When ScAuSn (F-43m) is measured, the volume is 22.04 Å³/atom (diffraction).
Task: estimate the r2SCAN result for half-Heusler ScAuSn.
Answer: mean atomic volume 22.6 Å³/atom